Simulation summary

Hf1 N2 W1 (space group #123); r2SCAN; calculated E<sub>gap</sub> 0.00 eV
BaGe6N8 (space group Imm2); HSE06; calculated E<sub>gap</sub> 4.19 eV
ε-triiron carbide, (11-22)-oriented surface; r2SCAN; electron work function 4.34 eV
monoclinic digallium triselenide; HSE06; calculated E<sub>gap</sub> 2.11 eV [measured: band gap 2.04 eV (β, 77 K, indirect, electroabsorption)]
Ru2 Si2 Sm1 (space group #139); r2SCAN; density 8.01 g cm⁻³; energy relative to competing phases -174 meV per atom; D(E<sub>F</sub>) 0.42 per eV per atom
Al6 Fe1 Rh5 (space group #164); r2SCAN; maximum atomic magnetic moment μ<sub>max</sub> 0.74 Bohr magnetons; μ_0M_s 0.03 T; absolute spin polarisation at the Fermi level 10 %; ferromagnetic stabilization energy relative to the lowest competing magnetic order 5 meV per magnetic atom
Bi1 K1 O2 (space group #15), (11-1)-oriented surface; r2SCAN; surface energy σ 0.30 J m⁻²
Ta2AuAl3 (space group P63/mmc), (11-20) surface; r2SCAN; electron work function 4.53 eV
Au1 Ga1 (space group #62); revTPSS; density 12.91 g cm⁻³; D(E<sub>F</sub>) 0.24 per eV per atom
As1 In1 Sn1 (space group #44); r2SCAN+rVV10; bulk modulus B<sub>0</sub> 52 GPa
MgAgAs-type ScAuSn; the relaxation of a second structure type (r2SCAN); E<sub>g</sub>(ZrBeSi-type) − E<sub>g</sub>(original phase) at the DFT level -0.23 eV; ΔV/V<sub>0</sub> (original phase → ZrBeSi-type) -8.3 %
TiTa2C3 (space group P-3m1); r2SCAN with the coupling to phonons; r2SCAN Sommerfeld coefficient 6.95 mJ/(mol K²)
germanium monoselenide (space group #166); r2SCAN+rVV10; bulk modulus B<sub>0</sub> 33 GPa [measured: GeSe (Pnma): bulk modulus 37.9 GPa]
Al3 Ir1 Zr2 (space group #194); r2SCAN; net magnetic moment μ 0.24 μB per atom
Al1 Fe3 Mn1 (space group #14), (22-1)-oriented surface; r2SCAN; electron work function 4.51 eV
O4 Pb1 Zr1 (space group #13); r2SCAN; heat of formation -2.32 eV per atom
rock-salt calcium sulphide (space group #225); HSE06; calculated E<sub>gap</sub> 3.38 eV [measured: band gap 4.41 eV]
calcium magnesium silicide (space group #62); HSE06; calculated minimum direct energy gap 0.33 eV [measured: band gap 0.26 eV (photoemission)]
Mg1 O5 Sn2 (space group #63); r2SCAN; bulk modulus B<sub>0</sub> 153 GPa
Al3 Ba3 Ga2 (space group #194); r2SCAN; rigidity modulus 25 GPa; E-modulus 61 GPa
Cu2 Se3 Si1 (space group #9), (010)-oriented surface; r2SCAN; surface energy σ 0.39 J m⁻²
Os2 Y1 (space group #227); r2SCAN; heat of formation -0.29 eV per atom [measured: Os2 Y1 (P63/mmc): formation enthalpy -74.4 kJ/mol (powder, direct synthesis calorimetry at 1473 K)]
Co1 Pd8 (space group #139); r2SCAN; net magnetic moment μ 0.52 μB per atom
bismuth diselenide (space group #12); HSE06, with r2SCAN's spin-orbit correction; calculated energy gap of the cell's light-absorbing material 0.77 eV
Ag1 Co1 O8 S2 (space group #12), no spin; r2SCAN+rVV10; rigidity modulus 40.2 GPa; E-modulus 102 GPa
CoH<sub>6</sub>C<sub>4</sub>O<sub>6</sub> (space group #14), transition: Néel; HSE06 fit to orders; Curie–Weiss temperature Θ<sub>CW</sub> from a spin-model fit to HSE06 energies of magnetic orders -24 K
Ge1 N3 P1 (space group #9); HSE06; calculated E<sub>gap</sub> 5.31 eV
Cu2 F8 Gd1 Na1 (space group #97); r2SCAN+U (remark: the magnetic order is undecided); net magnetic moment μ 0.42 μB per atom
Ba2 Mo1 O5 (space group #1); HSE06; heat of formation -2.57 eV per atom
Ag2MgGeS4 (space group Pmn21); r2SCAN+rVV10; net magnetic moment μ 0.00 μB per atom
Rh1 Sm1 Sn1 (space group #189); r2SCAN; atomic volume 21.7 Å³ per atom
O1 Sb2 Sr4 (space group #139), (103)-oriented surface; r2SCAN+rVV10; surface energy σ 0.41 J m⁻²